Simulation summary

PBE gives rock-salt SiC (Fm-3m) (+3.6% [111] uniaxial strain, lateral dimensions fixed) (remark: doubtful) a strain energy of 21.12 meV/atom.

PBEsol predicts that Ti2Ge2TeO (P4mm) (cell parameters taken from Zr2Ge2TeO) (remark: doubtful) has a near-Fermi-level density of states (DOS, window half-width ≈ 0.2 eV) of 0.266 states/eV per atom.

HSE06@PBE gives RuO4 (C2/c) (at p = 4 GPa) a calculated Eg (direct) of 3.568 eV.

PBE predicts that Cr2MoO9 (Cmmm) has a ΔHf of -1.46 eV/atom.

PBE+U gives CsK2NiF5 (P4/mbm) a cell parameter a of 7.409 angstrom and a lattice parameter c of 6.285 angstrom.

GFN1-xTB (tight binding) predicts that ordered InP0.8As0.2 (I-4) (at p = 4 GPa) has a V/N of 25.5 Å3/atom.

PET-OMat-S (machine-learned potential) gives TiWAs2 (Imm2) a lowest optical-branch frequency at the BZ center (negative for an imaginary mode) of 138.3 cm-1.

PBEsol gives TaRuZn2 (Fm-3m) (remark: without LO-TO splitting) an ω_max(Γ) of 245 cm-1.

LDA+U gives CdCl2-type CoCl2 (R-3m) (-0.8% uniaxial strain along [11-20]) a magnetic moment per atom of 1.00 μ_B/atom.

PET-MAD-S 1.6 (machine-learned potential) gives cubic ScN (under biaxial strain of +2% in the (111) plane) a V/N of 11.6 Å3/atom. As measured, unstrained ScN (Fm-3m) has a volume of 10.94 Å³/atom (diffraction).

PBEsol gives CdInAlO4 (R3m) (+1.5% biaxial strain in (0001), no Poisson relaxation) (remark: doubtful) a low-frequency dielectric constant of 11.1.

PET-OMAD-S (machine-learned potential) predicts that Sc2O3 (R-3c) has a V/N of 11.5 Å3/atom. When Sc2O3 (Ia-3) is measured, the volume is 11.89 Å³/atom (296 K, diffraction).

PBE gives a 2D form of SnSSe (cell parameters taken from WSSe) (remark: doubtful) a vacuum work function of 5.43 eV.

TPSS predicts that Zr4CdSnC2 (P-6m2) has a near-Fermi-level density of states (DOS, window half-width ≈ 0.2 eV) of 0.466 states/eV per atom.

PBEsol gives NiAl3 (P-6m2) a V/N of 14.2 Å3/atom.

SevenNet-l3i5 (machine-learned potential) predicts that Ag2TaNbO6 (Fm-3m) has a ΔHf of -1.85 eV/atom.

PBE+D3(BJ) predicts that Mg4GeBr4 (P-43m) has a calculated VBM–CBM gap of 0.72 eV.

HSE06@PBE predicts that InGaAl2N4 (Pmm2) has a calculated Eg (direct) of 2.973 eV.

GFN1-xTB (tight binding) predicts that ordered AlP0.25As0.75 (Pmm2) (under biaxial strain of +1% in the (001) plane) has a V/N of 21.7 Å3/atom.

PBEsol gives ScGa2N3 (Imm2) a crystallographic density Dx of 5.100 g/cc, a nearest-neighbor distance averaged over all atoms of 1.970 angstrom, a cell parameter a of 3.258 angstrom, a unit-cell edge length b of 9.832 angstrom, a lattice parameter c of 4.603 angstrom and a mean Sc-site bond distance (CN = 4) of 2.075 angstrom.

PW91 gives famatinite-type Cu3AsSe4 (under biaxial strain of -0.75% in the (100) plane) a near-Fermi-level density of states (DOS, window half-width ≈ 0.2 eV) of 0.420 states/eV per atom.

PBE+D3(BJ) predicts that Mo2Se3Te (P3m1) (-0.75% biaxial strain in the (0001) plane) (remark: doubtful) has a mean high-frequency relative permittivity of 15.62 and an isotropically averaged refractive index n(λ → ∞) of 3.952.

revTPSS predicts that B20 MnSi (P213) (+0.5% biaxial strain in the (001) plane) has a magnetic moment per atom of 0.50 μ_B/atom. Experiment gives unstrained MnSi (B20, P213) a saturation moment per atom of 0.2 μB (spontaneous moment per Mn; helimagnetic in zero field).

PET-OMat-S (machine-learned potential) gives La2O2Te (I4/mmm) a V/N of 22.6 Å3/atom. As measured, it has a volume of 22.13 Å³/atom (diffraction).